Computed values

When tetragonal lutetium nickel borocarbide (LuNi2B2C) (I4/mmm, #139) is calculated with optB88-vdW, the second-order elastic constant C33 is 306 GPa, the second-order elastic constant C44 is 55.4 GPa and the second-order elastic constant C66 is 139 GPa. When it is measured, the C33 is 306.8 GPa (77 K, ultrasonic phase method), the C44 is 59.7 GPa (77 K, ultrasonic phase method) and the C66 is 157.1 GPa (77 K, ultrasonic phase method).

We ran r²SCAN+rVV10 on eitelite Na2Mg(CO3)2 and found that its second-order elastic constant C33 is 113 GPa, its second-order elastic constant C44 is 27.0 GPa and its second-order elastic constant C66 is 70.6 GPa.

We ran r²SCANh on tetragonal tetraberyllium boride (Be4B) (P4/nmm, #129) and found that its second-order elastic constant C33 is 318 GPa, its second-order elastic constant C44 is 183 GPa and its second-order elastic constant C66 is 119 GPa.

When orthorhombic lead hafnate (Pbam, #55) is calculated with LAK, the second-order elastic constant C33 is 263 GPa, the second-order elastic constant C44 is 80.2 GPa and the second-order elastic constant C66 is 86.6 GPa.

When A15 V3Ge is calculated with rev-vdW-DF2, the second-order elastic constant C33 is 246 GPa, the second-order elastic constant C44 is 48.4 GPa and the second-order elastic constant C66 is 48.4 GPa. Experiment gives it a C44 of 70.3 GPa (300 K).

When scheelite-type calcium molybdate (I41/a, #88) is calculated with optB86b-vdW, the second-order elastic constant C33 is 127 GPa, the second-order elastic constant C44 is 35.3 GPa and the second-order elastic constant C66 is 43.6 GPa. Experiment gives CaMoO4 (I41/a) a C33 of 127 GPa (powellite, single crystal, 298 K), a C44 of 36.9 GPa (single crystal, 293 K) and a C66 of 45 GPa (tetragonal 4/m, single crystal).

When rocksalt strontium selenide (Fm-3m, #225) is calculated with vdW-DF-cx, the second-order elastic constant C33 is 109 GPa, the second-order elastic constant C44 is 21.0 GPa and the second-order elastic constant C66 is 21.0 GPa.

We ran BLYP on gamma titanium aluminide and found that its second-order elastic constant C33 is 158 GPa, its second-order elastic constant C44 is 92.7 GPa and its second-order elastic constant C66 is 38.9 GPa.

We ran rev-vdW-DF2 on half-Heusler zirconium nickel tin (F-43m, #216) and found that its second-order elastic constant C33 is 243 GPa, its second-order elastic constant C44 is 67.9 GPa and its second-order elastic constant C66 is 67.9 GPa.

When K2Hg(CN)4 (Fd-3m) is calculated with B3LYP, the second-order elastic constant C33 is 21.1 GPa, the second-order elastic constant C44 is 3.2 GPa and the second-order elastic constant C66 is 3.2 GPa.

When Er (P63/mmc) is calculated with vdW-DF2, the second-order elastic constant C33 is 86.7 GPa, the second-order elastic constant C44 is 26.4 GPa and the second-order elastic constant C66 is 27.2 GPa. As measured, Er (P63/mmc) has a C33 of 85.54 GPa (hexagonal, single crystal, 298 K) and a C44 of 27.4 GPa (hexagonal, single crystal, 298 K).

We ran HSE on cyanospinel potassium tetracyanozincate and found that its second-order elastic constant C33 is 25.5 GPa, its second-order elastic constant C44 is 4.1 GPa and its second-order elastic constant C66 is 4.1 GPa.

When CsCl-type CsI (Pm-3m) is calculated with r²SCAN, the second-order elastic constant C33 is 24.2 GPa, the second-order elastic constant C44 is 6.6 GPa and the second-order elastic constant C66 is 6.6 GPa. When it is measured, the C44 is 6.29 GPa (CsCl type, single crystal, 298 K, adiabatic).

We ran BEEF-vdW on chalcopyrite copper aluminum disulfide (I-42d, #122) and found that its second-order elastic constant C33 is 108 GPa, its second-order elastic constant C44 is 47.7 GPa and its second-order elastic constant C66 is 47.1 GPa.

When CsCl-type TiCo is calculated with RPBE, the second-order elastic constant C33 is 245 GPa, the second-order elastic constant C44 is 68.3 GPa and the second-order elastic constant C66 is 68.3 GPa. As measured, TiCo (Pm-3m) has a C44 of 68 GPa (rectangular parallelepiped resonance).

When rutile GeO2 (P42/mnm) is calculated with revTPSS, the second-order elastic constant C33 is 543 GPa, the second-order elastic constant C44 is 146 GPa and the second-order elastic constant C66 is 249 GPa. In the lab, it shows a C33 of 599.4 GPa (rutile structure, 298 K), a C44 of 161.5 GPa (rutile structure, 298 K) and a C66 of 258.4 GPa (single crystal, ultrasonics).

We ran r²SCAN0 on half-Heusler HfCoSb and found that its second-order elastic constant C33 is 331 GPa, its second-order elastic constant C44 is 89.0 GPa and its second-order elastic constant C66 is 89.0 GPa.

When CsCl-type YMg is calculated with revTPSS, the second-order elastic constant C33 is 56.2 GPa, the second-order elastic constant C44 is 42.0 GPa and the second-order elastic constant C66 is 42.0 GPa. When it is measured, the C44 is 39 GPa.

We ran r²SCANh on rhombohedral chromia (Cr2O3) (R-3c, #167) and found that its second-order elastic constant C33 is 372 GPa, its second-order elastic constant C44 is 163 GPa and its second-order elastic constant C66 is 114 GPa. Measurements on it find a C33 of 362 GPa (eskolaite, 298 K) and a C44 of 159 GPa (single crystal).

We ran HSE06+D3 on hcp hafnium and found that its second-order elastic constant C33 is 226 GPa, its second-order elastic constant C44 is 78.3 GPa and its second-order elastic constant C66 is 73.6 GPa. In experiments on it, the C33 is 197 GPa (hcp, single crystal), the C44 is 57.9 GPa (hcp, single crystal, 173 K, contains 4.1 mass% Zr) and the C66 is 52 GPa (single crystal, 298 K).

When rhombohedral RbTi2(PO4)3 (R-3c, #167) is calculated with GGA-PBE, the second-order elastic constant C33 is 214 GPa, the second-order elastic constant C44 is 76.1 GPa and the second-order elastic constant C66 is 48.9 GPa.

We ran PBE0 on cubic Laves phase yttrium dialuminide and found that its second-order elastic constant C33 is 193 GPa, its second-order elastic constant C44 is 69.1 GPa and its second-order elastic constant C66 is 69.1 GPa.

When LiAlSi2O6 (C2/c) is calculated with HSE06+D3, the second-order elastic constant C33 is 291 GPa, the second-order elastic constant C44 is 105 GPa and the second-order elastic constant C66 is 88.7 GPa.

We ran LAK on tetragonal thallium indium diselenide (I4/mcm, #140) and found that its second-order elastic constant C33 is 74.7 GPa, its second-order elastic constant C44 is 7.4 GPa and its second-order elastic constant C66 is 9.6 GPa. Experiment gives TlInSe2 (I4/mcm) a C33 of 83.54 GPa (single crystal, ultrasonic pulse-echo overlap), a C44 of 11.88 GPa (single crystal, ultrasonic pulse-echo overlap) and a C66 of 11.24 GPa (single crystal, ultrasonic pulse-echo overlap).